DFT results

- In2NAs (space group Pmc21): PBE density of states within about 0.4 eV of the Fermi energy 0.076 states/eV per atom
- Pb3SnS4 (space group Cmmm, no. 65): SevenNet-0 (machine-learned potential) mean atomic volume 27 A^3/atom
- PtNiGeSi(110) slab (space group P4mm, no. 99), 9.4 Å thin film: PBEsol workfunction 4.8 eV
- TiIrO4 (space group Cmmm): LDA (remark: without LO-TO splitting) highest optical phonon frequency at Γ 792 1/cm
- Ir2Cu(101) slab (space group I4/mcm, no. 140), 5.3 Å thin film: PBEsol E_surf 1.9 J/m^2
- lanthanum nickel borocarbide(100) slab (space group I4/mmm, no. 139), 3.8 Å thin film: PBE computed VBM–CBM gap 0.0 eV
- GaAlNP (space group P3m1), (11-20) surface, 7.1 Å film: LDA (remark: doubtful: it includes the strain energy of another functional's geometry) E_surf 0.6 J/m^2
- ordered Mg0.25Zn0.5Cd0.25O (space group Pm, no. 6): WC ΔEf -1.7 eV per atom
- B1 hafnium nitride: WC density of states within about 0.2 eV of the Fermi energy 0.312 states/eV per atom, mean Fermi velocity ⟨vF⟩ 10.70 10⁵ m/s
- chalcopyrite copper gallium diselenide, neutral vacant Ga site, pure-element reservoirs, 32-atom supercell: LDA (remark: doubtful: it includes the strain energy of another functional's geometry) formation energy 2.8 eV
- Ga2PAs (space group P3m1), (11-20) surface, 5.9 Å film: HSE06@PBE computed VBM–CBM gap 1.5 eV [experiment: bulk Ga2PAs (alloy, F-43m): band gap = 2.0 eV (300 K)]
- Sn2Si3Ge5 (space group C2): r2SCAN electron effective mass 0.26 m_0
- L12 MnNi3 (space group Pm-3m, no. 221): PBEsol density of states within about 0.2 eV of the Fermi energy 1.086 states/eV per atom, spin polarisation near the Fermi level 4.91 %, maximum atom-resolved spin moment 3.084 μ_B [experiment: ordered moment = 3.2 μB (for Mn, ordered alloy)]
- TiCrO4(100) slab (space group Pmn21, no. 31), 4.4 Å thin film: WC maximum atom-resolved spin moment 2.416 μ_B
- TaNb2C3(010) slab (space group Immm, no. 71), 6.7 Å thin film: SevenNet-l3i5 (machine-learned potential) E_surf 1.7 J/m^2
- W4TeS7, sheet: RPBE (remark: doubtful) VBM depth below vacuum 5.5 eV
- Al4As3PO16 (space group I-4): LDA electron effective mass 0.67 m_0
- InBP2 (space group P3m1), (11-20) surface, 7.2 Å film: MACE-MPA-0 (machine-learned potential) E_surf 0.0 J/m^2
- CuNiTe2 (space group P-3m1, no. 164): PBE second-order elastic constant C13 62.95 GPa, second-order elastic constant C33 115.8 GPa, second-order elastic constant C44 26.29 GPa, Poisson's ratio (Voigt–Reuss–Hill average) 0.352, longitudinal wave speed cL in a polycrystal 3.944 km s⁻¹, transverse elastic wave velocity in the polycrystal 1.887 km s⁻¹
- ordered Cd0.6Hg0.2Zn0.2Te (space group R3m, no. 160): PET-OMAD-S (machine-learned potential) GH 14.55 GPa, Young's modulus (Voigt–Reuss–Hill average) 39.09 GPa, second-order elastic constant C11 63.68 GPa, second-order elastic constant C12 30.85 GPa, second-order elastic constant C13 28.07 GPa, second-order elastic constant C33 72.79 GPa
- TiVSi4(110) slab (space group F222, no. 22), 8.1 Å thin film: optB86b-vdW workfunction 4.3 eV
- tetragonal Ba122 (space group I4/mmm, no. 139): PBE (remark: doubtful: it includes the strain energy of another functional's geometry) ΔEf -0.5 eV per atom
- 2H-molybdenum ditelluride, 2D form, 3 ML: rSCAN computed Eg^dir 1.103 eV [experiment: MoTe2 (P63/mmc): smallest direct gap = 1.06 eV (roughly, as the A exciton's energy, at an unstated temperature, by spectroscopic ellipsometry, on exfoliated multilayer flakes)]
- silicon carbide(11-20) slab (space group P63/mmc, no. 194), 4.3 Å thin film: non-SCC DFTB (tight binding) E_surf 1.6 J/m^2 [experiment: SiC (phase not stated): mean surface energy = 2.8 J/m² (ceramic)]
- Sb4Se3Te3 (space group C2/m): PET-OMAD-S (machine-learned potential) mean atomic volume 29 A^3/atom
- ordered GeS0.25Se1.75 (space group C2, no. 5), neutral vacant Ge site (next to 4 Se), pure-element reservoirs, 36-atom supercell: r2SCAN formation energy 2.7 eV
- PtCuAl(010) slab (space group Ima2, no. 46), 9.8 Å thin film: SevenNet-0 (machine-learned potential) E_surf 1.2 J/m^2
- zinc-blende indium antimonide (space group F-43m, no. 216): rev-vdW-DF2 mean atomic volume 37 A^3/atom [experiment: volume = 33.98 Å³/atom (diffraction)]
- TaMoS4, Fe on the Mo site in a sheet, dopant: Fe, 25%: PBE (remark: doubtful) workfunction 5.8 eV
- SnGe7Si4 (space group P3m1, no. 156): PBEsol a-axis lattice constant 3.994 angstrom, lattice parameter c 19.80 angstrom
- HfNbZr4Ti2Si8 (space group Pm, no. 6): PW91 density of states within about 0.4 eV of the Fermi energy 0.378 states/eV per atom
- ScRu (space group R-3m): r2SCAN density of states within about 0.4 eV of the Fermi energy 0.830 states/eV per atom